We ran LDA on Co5Si3 in Cmmm, orthorhombic (lattice parameters set to Co5Ge3 values) and found that its net moment is 0.00 μB/atom.
We ran HISS on UBiTe in P4/nmm, tetragonal ((001) biaxial strain, ε = +1%) and found that its net moment is 0.97 μB/atom. When unstrained UBiTe (P4/nmm) is measured, the saturation moment per atom is 0.7333 μB (single crystal, along c, 2 K, VSM magnetisation against field).
We ran LDA on Mn4NiGa5 in P4/mmm, tetragonal (lattice parameters set to Mn4NiAl5 values) and found that its net moment is 0.94 μB/atom.
We ran r2SCAN on TiTa2CrN4 in R3m, rhombohedral and found that its net moment is 0.26 μB/atom.
When MnPt4Zn3 in Pmmm, orthorhombic is calculated with PBEsol, the net moment is 0.55 μB/atom.
When Au4MnS4 in I-42m is calculated with r2SCAN+rVV10, the net moment is 0.43 μB/atom.
We ran N12 on Mn2CoAl in F-43m, cubic ((110) biaxial strain, ε = -0.75%) (remark: doubtful) and found that its net moment is 0.50 μB/atom. Measurements on Mn2CoAl (F-43m) find a net moment of 0.482 μB/atom (on a polycrystal).
We ran PBEsol on Cr4Al11 in P-1, triclinic and found that its net moment is 0.25 μB/atom.
When CrZnO2 in R-3m, rhombohedral is calculated with PBEsol, the net moment is 0.62 μB/atom.
When NiIn2O4 in Fd-3m (spins alternating (001) planes) is calculated with r2SCAN, the net moment is 0.00 μB/atom.
We ran LDA on CrVO4-type PVO4 in Cmcm, orthorhombic (parallel spin configuration) and found that its net moment is 0.33 μB/atom.
We ran PBEsol on Mn2N in Pnnm (-1% biaxial strain in the (001) plane) and found that its net moment is 1.15 μB/atom.
When PbPr2Sc2O7 in I4/mmm, tetragonal is calculated with PBEsol, the net moment is 0.33 μB/atom.
When Pt2PdCo3 in P3m1, trigonal is calculated with PBEsol, the net moment is 1.05 μB/atom.
We ran PBEsol+SOC on MnCo2Pb in Fm-3m, cubic (+0.75% uniaxial strain parallel to [001]) and found that its net moment is 1.27 μB/atom.
We ran PBEsol+SOC on CaCrRh2 in P4/mmm (at 6 GPa) and found that its net moment is 0.50 μB/atom.
When TaNiCo2 in P4/mmm, tetragonal is calculated with AM05, the net moment is 0.15 μB/atom.
We ran PBEsol on HfFe2O in Cmmm, orthorhombic (120° magnetic spiral) and found that its net moment is 0.00 μB/atom.
We ran PBEsol on CrFe5Pd2 in I4/mmm, tetragonal (remark: doubtful) and found that its net moment is 0.99 μB/atom.
We ran r2SCAN on Mn13Sn3 in Pm-3m, cubic (remark: doubtful: the cell isn't fully relaxed) and found that its net moment is 2.89 μB/atom.
We ran r2SCAN on Fe9Al2Ge in P-3m1 and found that its net moment is 1.82 μB/atom.
When ZrCo4Cu in F-43m (spins tetrahedral) is calculated with HSE06, the net moment is 0.00 μB/atom.
We ran HSE06 on VSn2PtS8 in P2/m (-3.6% uniaxial strain along [100]) (remark: doubtful: the cells may be in different spin or electronic states, so their differences needn't come from the stated change) and found that its net moment is 0.08 μB/atom.
We ran SCAN+rVV10 on Sc3Ru2Fe in P4/mmm, tetragonal (P = 12 GPa) and found that its net moment is 0.29 μB/atom.
When Y2IrCo in P4/mmm, tetragonal is calculated with WC, the net moment is 0.12 μB/atom.
When Mn3Sn2 in Pnma, orthorhombic is calculated with HSE06, the net moment is 2.51 μB/atom.
When NiPtO3 in R-3 is calculated with sX-LDA, the net moment is 0.00 μB/atom.
When SrCo2NiF8 in P2/m, monoclinic is calculated with PBEsol (remark: not the ground state), the net moment is 0.67 μB/atom.
When Co4Pd3Ni3 in P3m1, trigonal (-2% uniaxial strain parallel to [11-20]) is calculated with r2SCAN, the net moment is 1.08 μB/atom.
When CrIBr2 in C2, monoclinic (AFM, alternating (100) planes) is calculated with HSE06, the net moment is 0.00 μB/atom.
When Fe4Co3MnB4 in Amm2, orthorhombic is calculated with rSCAN, the net moment is 1.36 μB/atom.
When Mn2CoPd in P4/mmm is calculated with r2SCAN, the net moment is 2.33 μB/atom.